DFT (PBEsol) predicts that CaI2 (calcium iodide) [P-3m1] has a volume of 40.3 Å³/atom.

PET-MAD (a learned potential that was trained on r²SCAN), at its own relaxed structure and not DFT's gives antifluorite magnesium germanide a volume of 21.5 Å³/atom.

Measurements on Cs2CdSn3Se8 (P212121) find a volume of 33.44 Å³/atom (293 K, diffraction). B3LYP gives Cs2CdSn3Se8 [P212121] (remark: it relaxed far from the starting structure) a volume of 41.8 Å³/atom.

In the lab, Pd3Sn (Pm-3m) shows a volume of 15.61 Å³/atom (diffraction). DFT (PBE) gives L12 Pd3Sn [Pm-3m] a volume of 16.5 Å³/atom.

As measured, AuI (P42/ncm) has a volume of 32.48 Å³/atom (diffraction). DFT (PBEsol) predicts that AuI (gold monoiodide) [P4_2/ncm] has a volume of 31.4 Å³/atom.

Experimentally, Rh (Fm-3m) has a volume of 13.75 Å³/atom (diffraction). DFT (PBEsol) predicts that Rh (metallic rhodium) has a volume of 13.5 Å³/atom.

As measured, Bi4Ge3O12 (I-43d) has a volume of 15.22 Å³/atom (diffraction). vdW-DF2 predicts that Bi4Ge3O12 [I-43d] has a volume of 16.9 Å³/atom.

Measurements on TeCl4 (C2/c) find a volume of 30.23 Å³/atom (diffraction). revPBE predicts that TeCl4 (tellurium tetrachloride) [C2/c] (remark: it relaxed far from the starting structure) has a volume of 54.6 Å³/atom.

In the lab, Cs (Im-3m) shows a volume of 110.45 Å³/atom (5 K, diffraction). AM05 gives bcc cesium a volume of 117.9 Å³/atom.

r2SCAN meta-GGA gives half-Heusler HfCoSb a volume of 18.2 Å³/atom.

DFT-LDA predicts that Bi3FeMo2O12 (bismuth iron molybdate) [C2/c] has a volume of 13.1 Å³/atom.

In the lab, Na2Mg(CO3)2 (R-3) shows a volume of 10.52 Å³/atom (diffraction). vdW-DF2 predicts that Na2Mg(CO3)2 [R-3] has a volume of 10.9 Å³/atom.

When Zn2Mo3O8 (P63mc) is measured, the volume is 11.00 Å³/atom (18 K, diffraction). revPBE gives Zn2Mo3O8 (zinc molybdenum oxide) [P6_3mc] a volume of 11.5 Å³/atom.

Measurements on BaNd2CuO5 (P4/mbm) find a volume of 14.52 Å³/atom (diffraction). revPBE predicts that BaNd2CuO5 (barium neodymium copper oxide) [P4/mbm] has a volume of 15.3 Å³/atom.

Experimentally, TaMn2 (P63/mmc) has a volume of 13.26 Å³/atom (diffraction). vdW-DF3-opt2 gives TaMn2 intermetallic [P6_3/mmc] a volume of 12.9 Å³/atom.

In experiments on LaB4 (P4/mbm), the volume is 11.21 Å³/atom (diffraction). rVV10 gives LaB4 [P4/mbm] a volume of 11.3 Å³/atom.

In the lab, Sn (Fd-3m) shows a volume of 34.19 Å³/atom (diffraction). vdW-DF-cx predicts that alpha-tin [Fd-3m] has a volume of 35.1 Å³/atom.

In the lab, HfPd3 (P63/mmc) shows a volume of 15.57 Å³/atom (diffraction). PET-OMat (a learned potential that was trained on PBE), at its own relaxed structure and not DFT's predicts that Ni3Ti-type HfPd3 has a volume of 16.1 Å³/atom.

Experiment gives Ni2ZrSn (Fm-3m) a volume of 15.38 Å³/atom (diffraction). BLYP predicts that full-Heusler Ni2ZrSn has a volume of 16.5 Å³/atom.

When Tl2CeP2S7 (P21/c) is measured, the volume is 25.06 Å³/atom (175 K, diffraction). PBE+D3 gives Tl2CeP2S7 [P2_1/c] (remark: D3 may have made this false) a volume of 25.2 Å³/atom.

Measurements on CoCO3 (R-3c) find a volume of 9.37 Å³/atom (diffraction). DFT (PBEsol) predicts that CoCO3 (cobalt(II) carbonate) [R-3c] has a volume of 9.0 Å³/atom.

optB86b-vdW predicts that α-magnesium bismuthide [P-3m1] has a volume of 28.0 Å³/atom.

Measurements on Ba2V4Te3O18 (C2/c) find a volume of 15.09 Å³/atom (293 K, diffraction). r²SCAN+D3 predicts that Ba2V4Te3O18 [C2/c] has a volume of 14.9 Å³/atom.

Experimentally, TaAl3 (I4/mmm) has a volume of 15.75 Å³/atom (293 K, diffraction). optB86b-vdW gives D022 tantalum trialuminide a volume of 15.8 Å³/atom.